First-principles data

| formula | symmetry | system | functional | volume per atom [Å³ per atom] | experimental value |
|---|---|---|---|---|---|
| hexagonal ScAuSn | No. 186 | - | PET-MAD-S 1.6 (machine-learned potential) | 21.4 | ScAuSn (F-43m): volume 22.04 Å³/atom (diffraction) |
| InGa3As2Sb2 | R3m | -3% biaxial strain in the (11-20) plane | r2SCAN | 26.2 | - |
| orthorhombic HfTi2O | No. 65 | - | r2SCAN | 14.5 | - |
| Pt2CuAl | Fm-3m | - | SCAN | 13.4 | - |
| orthorhombic YGaTe3 | No. 36 | - | BEEF-vdW | 36.9 | - |
| Ba3SrSn2S8 | C2 | - | rev-vdW-DF2 | 30.0 | - |
| Hf2Sn | Fmmm | - | optB88-vdW | 22.2 | - |
| monoclinic Cu2GeS2Te | No. 8 | - | PBEsol | 20.4 | - |
| hexagonal ErAl2 | No. 191 | - | PET-OMat-S (machine-learned potential) | 20.4 | - |
| hexagonal CaSiTeO6 | No. 188 | - | mBEEF | 12.1 | - |
| triclinic VRuCoPt | No. 2 | - | r2SCAN | 12.8 | - |
| B4 MgSe | - | - | WC | 26.2 | - |
| VW2 | C2/m | - | PBEsol | 14.7 | - |
| ZrNbTiN3 | P-3m1 | - | PBEsol | 10.5 | - |
| tetragonal IrNiCu | No. 107 | at 7.5 GPa | PET-OMat-S (machine-learned potential) | 12.1 | - |
| monoclinic K2CaSnS4 | No. 10 | - | vdW-DF2 | 27.5 | - |
| orthorhombic Rb2TlI3 | No. 71 | -1.5% biaxial strain in the (001) plane | HSE06 | 48.4 | - |
| monoclinic ordered AlGaS2.5Se0.5 | No. 5 | - | MS-B86bl | 18.5 | - |
| tetragonal Cs2GeCl5Br | No. 107 | - | PBEsol | 30.4 | - |
| trigonal MgLaCuP2 | No. 156 | -1.6% biaxial strain in the (11-20) plane | HSE06 | 20.2 | - |
| orthorhombic PtAsO2F6 | No. 65 | - | HSE06+D3(BJ) | 13.7 | - |
| tetragonal ordered Mg0.5Zn0.5O | No. 115 | at 4.5 GPa | rigid-ion Morse (force field) | 11.5 | - |
| rhombohedral BaCaCuGa | No. 160 | - | SOGGA11 | 38.0 | - |
| hexagonal ZrAl2 | No. 191 | - | PBEsol | 17.7 | - |